Simulation summary

the RPA on the bulk modulus (on r2SCAN's orbitals) predicts that GeSc₄Se₃ [I4/mmm, tetragonal] has a random phase approximation (RPA) bulk modulus B of 85.9 GPa.
r²SCAN predicts that TaCo2B2 [C2/m] has a bulk modulus K of 264 GPa.
r2SCAN+rVV10 predicts that CrCs₄Se₄ [P4₂/nmc, tetragonal] (remark: the magnetic order is undecided) has a maximum local magnetic moment of 2.04 μ_B, a magnetic polarization J of 0.07 T and a ferromagnetic stabilization energy relative to the lowest competing magnetic order of 0.0 meV per magnetic atom.
r²SCAN gives C15 Mo₂Zr [Fd-3m, cubic] a shear modulus μ of 60 GPa and a Young's modulus E of 165 GPa. Experiment gives it a shear modulus of 66.1 GPa (longitudinal and transverse sound velocities).
r²SCAN predicts that a (11-20) slab of BeGaPSe [R3m, rhombohedral] has a specific surface energy of 0.75 J/m2.
HSE gives Ba2MgB6O12 [R-3] a calculated lowest direct bandgap of 7.55 eV.
r2SCAN+rVV10 gives Bi₈Se₃ [R-3m, rhombohedral] a net spin moment of 0.00 μ_B/atom.
r²SCAN predicts that low-temperature Co₃Sn₂ has a net spin moment of 0.83 μ_B/atom.
r²SCAN predicts that ScSrTe₄Y [P2/m, monoclinic] has a mass density of 4.97 g/cm3, an E_hull (compound itself excluded from the hull) of 28 meV per atom and a crystal binding energy relative to isolated atoms of 4.39 eV per atom.
GGA-PBEsol gives Fe₂Gd₂I [P6₃/mmc, hexagonal] a bulk modulus K of 67 GPa.
r²SCAN predicts that Au₃In₃Nd [Pmmn, orthorhombic] has a mass density of 11.30 g/cm3, an E_hull (compound itself excluded from the hull) of 16 meV per atom and a density of states at the Fermi energy of 0.37 per eV per atom.
r2SCAN+rVV10 predicts that ordered AlSn₀.₅Ge₀.₅S₃ [Fdd2, orthorhombic] has a calculated electronic band gap of 1.63 eV.
HSE predicts that AlSe₃Y [Ama2, orthorhombic] has a calculated lowest direct bandgap of 2.72 eV.
r²SCAN gives Na₈O₁₈Si₇ [R-3m, rhombohedral] a mass density of 3.02 g/cm3, an E_hull (compound itself excluded from the hull) of 30 meV per atom and a crystal binding energy relative to isolated atoms of 5.47 eV per atom.
r²SCAN predicts that GdUSe4 [Imm2] (remark: the magnetic order is undecided) has a net spin moment of 1.53 μ_B/atom.
r²SCAN gives Al₄NiZn [I4₁/amd, tetragonal] a formation energy of -0.27 eV per atom.
r²SCAN gives N₄W₃Zr [Pm-3m, cubic] a net spin moment of 0.00 μ_B/atom.
G0W0 from r2SCAN (with r2SCAN's spin-orbit coupling added) predicts that Hf₂La₂O₇ [Cmc2₁, orthorhombic] has a calculated direct QP gap (G₀W₀+SOC) of 6.75 eV and a lowest direct bandgap relative to the fundamental bandgap (one-shot GW with spin-orbit interaction) of 0.00 eV.
r²SCAN predicts that Sc5O6 [C2/m] has a mass density of 4.19 g/cm3, an E_hull (compound itself excluded from the hull) of 82 meV per atom, a crystal binding energy relative to isolated atoms of 6.81 eV per atom and a density of states at the Fermi energy of 0.36 per eV per atom.
r²SCAN predicts that a (001) slab of Cu₂MnSiTe₄ [I-42m, tetragonal] has an E_vac − E_VBM of 5.01 eV.
the RPA on the bulk modulus (on r2SCAN's orbitals) gives AuNb [Cmme, orthorhombic] a random phase approximation (RPA) bulk modulus B of 181 GPa.
r2SCAN+rVV10 predicts that a (010) slab of KNaO₇S₂ [P-1, triclinic] has a specific surface energy of 0.22 J/m2.
r²SCAN gives a (113) slab of Os₂Si₃ [P-4c2, tetragonal] (remark: may be polar) a specific surface energy of 2.29 J/m2.
r²SCAN predicts that a (310) slab of AlSc₅Se₄ [I4/m, tetragonal] has a vacuum work function of 3.43 eV.